Calculated properties

Formula & Space group & Case & Theory & Remark & Result & expt. \\
\hline
AlB3N4 & C2/m & - & r²SCAN+rVV10 & - & mean electron mass 0.90 m_e & - \\
MoRu & No. 187 & +2% uniaxial strain along [11-20] & GGA-PBEsol & - & theoretical band gap 0.0 eV & unstrained Mo0.5Ru0.5 (alloy): band gap 0 eV (a metal, no gap) \\
Bi$_2$FeO$_6$Sn & No. 146 & - & GGA-PBEsol & - & net moment 0.4 μB/atom & - \\
CrTiRu2O8 & P2/m & - & GGA-PBEsol & doubtful & energy of formation -1.8 eV/atom & - \\
YNbAs2Cl2 & P-6m2 & on the lattice of BiNbAs2Cl2 & DFT-LDA & - & density of states within about 0.2 eV of the Fermi level 0.741 states/eV per atom & - \\
Bi$_4$ClO$_4$P & No. 12 & - & HSE & - & theoretical band gap 0.9 eV & - \\
Cu$_3$Mn$_3$P$_2$Sb & No. 174 & - & GGA-PBE & not the ground state & density 7.124 g/cm³; mean distance to the nearest neighbour 2.418 Å; lattice constant a 6.341 Å; lattice constant c 3.609 Å; mean distance from the Cu site to its 12 nearest neighbours 2.687 Å & - \\
AuHf$_2$ & No. 139 & -2.25% uniaxial strain along [100] & revTPSS & - & volume 20 Å³/atom & unstrained AuHf2 (I4/mmm): volume 20.19 Å³/atom (diffraction) \\
AuCuLa$_2$Se$_4$ & No. 28 & -2.4% biaxial strain in the (001) plane & MACE-MPA-0 (machine-learned potential) & - & energy relative to the unstrained cell 6.567 meV/atom; mean in-plane stress, positive in tension -1.745 GPa & - \\
O$_6$SnSr$_2$Ti & No. 124 & - & GGA-PBE & - & energy of formation -2.7 eV/atom & - \\
FeMnNi$_4$Pt$_2$ & No. 12 & - & MACE-MPA-0 (machine-learned potential) & without LO-TO splitting & top optical phonon 280 cm-1 & - \\
K3PBr6 & Fm-3m & at 1 GPa & r²SCAN & - & theoretical band gap 2.8 eV & - \\
half-Heusler AuMgSn & - & - & PET-OMAD-S (machine-learned potential) & - & volume 22 Å³/atom & volume 21.95 Å³/atom (diffraction) \\
PtS-type platinum(II) oxide & - & on the lattice of PdO & PET-MAD-S 1.6+D3(BJ) (machine-learned potential) & without LO-TO splitting & top optical phonon 712 cm-1 & unstrained PtO (P42/mmc): highest zone-centre phonon 657 cm⁻¹ (B1g, highest of Raman-active modes only, Raman scattering) \\
CdHgTe$_2$ & No. 187 & at 2 GPa & RPBE & - & mean Fermi velocity 3.483 10⁵ m/s & - \\
hafnium oxysulfide & No. 198 & - & HSE06@PBE & - & theoretical smallest direct gap 4.856 eV & - \\
AgBiPCl & - & sheet, -1% biaxial strain in its plane & HSEsol & - & theoretical smallest direct gap 1.526 eV & - \\
CdMg$_3$S$_4$ & No. 156 & - & GGA-PBE & - & density 2.733 g/cm³; mean distance to the nearest neighbour 2.476 Å; lattice constant a 4.076 Å; lattice constant c 13.24 Å; mean distance from the Mg site to its 4 nearest neighbours 2.475 Å & - \\
WTeSe & - & sheet & r²SCAN & doubtful & ionization energy 5.0 eV & - \\
CdMg4S5 & P3m1 & - & GGA-PBEsol & - & theoretical band gap 2.1 eV & - \\
Ag & Fm-3m & - & optB86b-vdW & - & volume 17 Å³/atom & volume 17.05 Å³/atom (293 K, diffraction) \\
B1 barium telluride & - & -2.4% uniaxial strain along [001] & GGA-PBE & - & static permittivity 13 & - \\
YTaO4 & P-4m2 & - & r²SCAN & - & volume 11 Å³/atom & YTaO4 (P2/c): volume 12.25 Å³/atom (diffraction) \\
MnVZr & No. 74 & - & MACE-MPA-0 (machine-learned potential) & - & shear modulus (Hill average) 47.46 GPa; Young's modulus (Hill average) 130.4 GPa & - \\